{"compound": "InAl3As4", "space_group": "I-42m", "method": "r2SCAN", "mean atomic volume [A^3/atom]": 24.1}
{"compound": "GeSSe", "space_group": "P3m1", "method": "PET-OMat-S+D3(BJ) (machine-learned potential)", "mean atomic volume [A^3/atom]": 21.2}
{"compound": "TaMo", "space_group": "Cmmm", "method": "PBEsol", "mean atomic volume [A^3/atom]": 16.4}
{"compound": "face-centered cubic elemental ruthenium", "method": "PBE", "mean atomic volume [A^3/atom]": 13.9, "measured": "Ru (P63/mmc): volume 13.55 Å³/atom (diffraction)"}
{"compound": "rock salt magnesium monoxide", "method": "r2SCAN", "mean atomic volume [A^3/atom]": 9.2, "measured": "volume 9.44 Å³/atom (diffraction)"}
{"compound": "Ga3Al5Sb2As6", "space_group": "Cm", "method": "PBE", "mean atomic volume [A^3/atom]": 25.1}
{"compound": "orthorhombic LaGaO3", "space_group": "Pnma", "method": "PBEsol", "mean atomic volume [A^3/atom]": 11.8, "measured": "volume 11.74 Å³/atom (diffraction)"}
{"compound": "BaSrHgBi2", "space_group": "Ima2", "method": "MACE-MPA-0 (machine-learned potential)", "mean atomic volume [A^3/atom]": 39.1}
{"compound": "Cs3KPt2C4", "space_group": "P3m1", "method": "PBE", "mean atomic volume [A^3/atom]": 28.9}
{"compound": "ScInN2", "space_group": "C2/m", "method": "r²SCAN+D3(BJ)", "mean atomic volume [A^3/atom]": 11.9}
{"compound": "LaCd4", "space_group": "Fmmm", "method": "r²SCAN+D3(BJ)", "mean atomic volume [A^3/atom]": 25.1}
{"compound": "SnSi3", "space_group": "R3m", "method": "r2SCAN", "mean atomic volume [A^3/atom]": 23.5}
{"compound": "BiYO3", "space_group": "P3m1", "method": "PET-MAD-S 1.6 (machine-learned potential)", "mean atomic volume [A^3/atom]": 14.4}
{"compound": "TiTaSi4", "space_group": "Amm2", "method": "PET-OMAD-S (machine-learned potential)", "mean atomic volume [A^3/atom]": 14.2}
{"compound": "Au2Cu", "space_group": "P-3m1", "method": "PBEsol", "mean atomic volume [A^3/atom]": 15.6}
{"compound": "Ti2FeCo", "space_group": "P4/mmm", "method": "PBE", "mean atomic volume [A^3/atom]": 13.1}
{"compound": "YHfNi4", "space_group": "F-43m", "method": "r2SCAN", "mean atomic volume [A^3/atom]": 14.2}
{"compound": "Pt8Si3Ge", "space_group": "P4/mmm", "method": "r²SCAN+D3(BJ)-ATM", "mean atomic volume [A^3/atom]": 15.6}
{"compound": "Hg4ZnTe5", "space_group": "R3m", "method": "PET-OMat-S+D3(BJ) (machine-learned potential)", "mean atomic volume [A^3/atom]": 33.8}
{"compound": "Al4AsP3", "space_group": "P-43m", "method": "PBEsol", "mean atomic volume [A^3/atom]": 21.0}
{"compound": "bcc elemental iron", "space_group": "Im-3m", "method": "SevenNet-0 (machine-learned potential)", "mean atomic volume [A^3/atom]": 11.5, "measured": "volume 11.78 Å³/atom (diffraction)"}
{"compound": "CaAg", "space_group": "Cmcm", "method": "vdW-DF-C09", "mean atomic volume [A^3/atom]": 25.6, "measured": "volume 27.05 Å³/atom (diffraction)"}
{"compound": "Mg2STe", "space_group": "Pmn2_1", "method": "PBEsol", "mean atomic volume [A^3/atom]": 27.3}
{"compound": "LiCoO2", "space_group": "P4/mmm", "method": "SevenNet-0 (machine-learned potential)", "mean atomic volume [A^3/atom]": 8.7, "measured": "LiCoO2 (R-3m): volume 8.06 Å³/atom (diffraction)"}
{"compound": "Ga2AlPAs2", "space_group": "Imm2", "method": "PBEsol+D3(BJ)", "mean atomic volume [A^3/atom]": 21.6}
{"compound": "MnFe3", "space_group": "P-6m2", "method": "PBEsol", "mean atomic volume [A^3/atom]": 10.0}
{"compound": "Heusler LuCu2In", "method": "PET-MAD-S 1.6 (machine-learned potential)", "mean atomic volume [A^3/atom]": 17.1, "measured": "volume 17.24 Å³/atom (diffraction)"}
{"compound": "Hf2Zr2TiAlN6", "space_group": "C2", "method": "SevenNet-0 (machine-learned potential)", "mean atomic volume [A^3/atom]": 11.2}
{"compound": "MgZnO2", "space_group": "P4/mmm", "method": "rigid-ion Morse (force field)", "mean atomic volume [A^3/atom]": 9.3}
{"compound": "ZrN", "space_group": "P63/mmc", "method": "PBE", "mean atomic volume [A^3/atom]": 12.1, "measured": "ZrN (Fm-3m): volume 11.99 Å³/atom (diffraction)"}
{"compound": "Zr2NiZnAl2", "space_group": "C2/m", "method": "PET-OMat-S (machine-learned potential)", "mean atomic volume [A^3/atom]": 17.0}
{"compound": "rock salt titanium(IV) carbide", "method": "r2SCAN", "mean atomic volume [A^3/atom]": 10.1, "measured": "volume 10.13 Å³/atom (diffraction)"}